DFT results

| compound | space group | method | bulk modulus [GPa] | experimental value |
|---|---|---|---|---|
| Ca3SiO5 | I4/mcm | DFT (r2SCAN) | 107 | - |
| SrSn3Te4 | R-3m | r2SCAN+rVV10 | 44 | - |
| AlCl3 | Cmcm | DFT (r2SCAN) | 41 | - |
| Ni3O4 | Cmmm | r2SCAN+U+rVV10 | 170 | - |
| Y2Ir2Al | Immm | DFT (r2SCAN) | 131 | - |
| BaNiSi2 | Cmcm | DFT (r2SCAN) | 76 | - |
| W11Al4 | P-1 | DFT (r2SCAN) | 256 | - |
| ScTi5N4 | C2/m | DFT (r2SCAN) | 205 | - |
| Ir2ZnAl | P4/mmm | DFT (r2SCAN) | 243 | - |
| Pd4Cu5Al | P-1 | r2SCAN+rVV10 | 179 | - |
| TiTaSe4 | P2/m | r2SCAN+rVV10 | 41 | - |
| W7Mo24Pt | Fm-3m | DFT (r2SCAN) | 282 | - |
| Li2ZnSiS4 | Pmn21 | DFT (r2SCAN) | 48 | - |
| Sm2Ir2Ga | Immm | DFT (r2SCAN) | 126 | - |
| CdInAsS | Pca2_1 | r2SCAN+rVV10 | 60 | - |
| KC4ON3H2 | P2_1/c | r2SCAN+rVV10 | 21 | - |
| NaAsF6 | R-3 | r2SCAN+rVV10 | 20 | - |
| NiAlGe | F-43m | r2SCAN+rVV10 | 140 | - |
| Ag2PbHgTeSe3 | Cm | r2SCAN+rVV10 | 38 | - |
| 1T-HfTe2 | - | r2SCAN+D4 | 25 | - |
| HgZn2Se3 | Cc | r2SCAN+rVV10 | 63 | - |
| K2Ca2IrO6 | C2/m | DFT (r2SCAN) | 62 | - |
| MgCoGe | P4/nmm | DFT (r2SCAN) | 90 | - |
| CrBr3 | C2/m | r2SCAN+rVV10 | 22 | CrBr3 (rhombohedral layered, ambient-pressure phase, R-3): bulk modulus = 23 GPa (300 K, high-pressure X-ray powder diffraction) |
| Pr3Pd6Sb5 | Pmmn | DFT (r2SCAN) | 95 | - |
| V3SiN | Cmcm | r2SCAN+rVV10 | 242 | - |
| BaFeF4 | Cmc2_1 | r2SCAN+U | 59 | - |
| Ta3V7Si6 | P-62m | DFT-PBEsol | 210 | - |
| Zr2Pd2Ag | I4/mmm | DFT (r2SCAN) | 137 | - |
| Zr2TiN3 | Immm | DFT-PBEsol | 271 | - |
| Pd2PtBi | Pmma | DFT (r2SCAN) | 149 | - |
| Cs3Sb2Br9 | P-3m1 | r2SCAN+rVV10 | 16 | bulk modulus = 13.1 GPa (trigonal layered halide perovskite, powder, high-pressure synchrotron XRD) |